DFT results

* Sc3N2 (R-3m): PET-OMat-S (machine-learned potential) lowest zone-centre optic mode frequency (negative when imaginary) 135.2 cm⁻¹
* cubic Ca2AlTaO6 (calcium aluminum tantalum oxide) (Fm-3m, cubic), lattice fixed to that of Sr2AlTaO6: HSE06 hybrid DFT mean nearest-neighbour (NN) spacing 2.088 angstrom, mean Ca-site bond distance (CN = 12) 2.752 angstrom
* tetragonal CsK3Te2 (cesium potassium telluride) (P-4m2, tetragonal): DFT (PBEsol) formation enthalpy -0.99 eV per atom
* tetragonal CsSn2F5 (cesium tin fluoride) (I4/mmm, tetragonal): WC Debye characteristic temperature from elastic data 223.1 K
* 3R-WS2, [1-100] axis strained uniaxially by -0.8%: HSE06+D3 lowest zone-centre optic mode frequency (negative when imaginary) 309.8 cm⁻¹
* tetragonal Y2GeS (I-42d, tetragonal): HSE06 hybrid DFT electron band mass 1.48 mₑ
* Hf2AlN MAX phase (P63/mmc): r²SCAN-L calculated bandgap 0.00 eV
* orthorhombic AgMgCuS2 (silver magnesium copper sulfide) (Pccm, orthorhombic), pressure: 1.5 GPa: DFT (PBEsol) average volume per atom 18.5 Å³ per atom
* wurtzite ZnO (P6_3mc, hexagonal), -2% (10-10) biaxial strain: DFT (PBEsol) calculated bandgap 0.70 eV [observed: unstrained ZnO (hexagonal, P63mc): band gap 3.3 eV]
* Pt3Co (Pm-3m): HSE06 hybrid DFT N(E) within ~0.4 eV of EF 0.534 states/eV per atom, DOS spin polarization near EF -1.72 %, largest local spin magnetic moment μ_spin 2.495 μB [observed: ordered moment 1.64 μB (L1_2 ordered, for Co, bulk, chemically ordered, polarized neutron scattering)]
* wurtzite ZnS, +2.25% shear, axes [1-100] and [0001]: vdW-DF3-opt2 (remark: without LO-TO splitting) highest phonon wavenumber at q = 0 (without LO–TO splitting) 333 cm⁻¹ [observed: unstrained ZnS (F-43m): highest zone-centre phonon 277 cm⁻¹ (Raman scattering at room temperature)]
* cubic Ba2CaH6 (barium calcium hydride) (Fm-3m, cubic): DFT (PBEsol) orientationally averaged effective hole mass (harmonic average) 2.095 mₑ, Hill-averaged shear modulus GH 18.99 GPa, aggregate Young's modulus Y (VRH) 46.07 GPa, elastic stiffness coefficient c11 61.91 GPa, elastic stiffness coefficient c12 9.15 GPa